Benchmark for CdThMo3O12 (P63/m)

### Volume
| source | value | notes |
|---|---|---|
| r²SCAN | 15.66 Å³/atom | calculated |
| HSE | 16.13 Å³/atom | calculated |
| lab | 15.54 Å³/atom | diffraction |